Simulation summary

| Crystal | Symmetry | Method | Result | experiment |
|---|---|---|---|---|
| spinel CdAl<sub>2</sub>Se<sub>4</sub> | - | HSE06 | calculated minimum direct band gap 2.52 eV | CdAl2Se4 (I-4): band gap = 2.95 eV (single crystal, 295 K, transmittance and reflectance) |
| Na<sub>2</sub>Si<sub>2</sub>O<sub>5</sub> | Pna2<sub>1</sub> | r2SCAN | calculated minimum direct band gap 5.29 eV | - |
| ZnCl<sub>2</sub> | Pna2<sub>1</sub> | HSE06 | calculated minimum direct band gap 5.59 eV | - |
| Ca<sub>3</sub>N<sub>2</sub>H<sub>4</sub> | R-3m | HSE06 | calculated minimum direct band gap 3.86 eV | - |
| K8Li6Be6GeF30 | Pm-3 | HSE06 | calculated minimum direct band gap 8.50 eV | - |
| PdSeS | Pca21 | HSE06 | calculated minimum direct band gap 1.79 eV | PdSeS (alloy, Pbca): band gap = 0.65 eV |
| 2H-MoTe2 | P63/mmc | HSE06 | calculated minimum direct band gap 1.49 eV | smallest direct gap = 1.06 eV (roughly, as the A exciton's energy, at an unstated temperature, by spectroscopic ellipsometry, on exfoliated multilayer flakes) |
| stannite Cu2HgGeS4 | I-42m | HSE06 | calculated minimum direct band gap 1.18 eV; density 5.44 g/cm^3; formation energy with respect to competing phases -22 meV/atom | density = 5.5339 g/cm³ (tetragonal, low-temperature modification, X-ray density); Cu2HgGeS4 (high-temperature orthorhombic, Pmn21): band gap = 1.6 eV |
| SrTi(BO3)2 | R-3 | HSE06 | calculated minimum direct band gap 5.01 eV; density 3.73 g/cm^3; formation energy with respect to competing phases 6 meV/atom | - |
| Ba3AsBr3 | P2/m, #10 | r2SCAN+rVV10 | calculated minimum direct band gap 1.45 eV | - |
| AgScS<sub>2</sub> | C2 | r2SCAN | calculated minimum direct band gap 2.01 eV | - |
| TlSbF<sub>6</sub> | R-3m | HSE06 | calculated minimum direct band gap 5.66 eV | - |
| Rb<sub>2</sub>KSbCl<sub>6</sub> | Fm-3m | HSE06 | calculated minimum direct band gap 4.20 eV | - |
| Pb<sub>2</sub>P<sub>2</sub>Se<sub>6</sub> | R-3 | HSE06 | calculated minimum direct band gap 2.06 eV | - |
| TlIrCl<sub>6</sub> | R-3m | HSE06 | calculated minimum direct band gap 1.59 eV | - |
| GaGeSe | R-3m | r2SCAN+rVV10 | calculated minimum direct band gap 0.64 eV | - |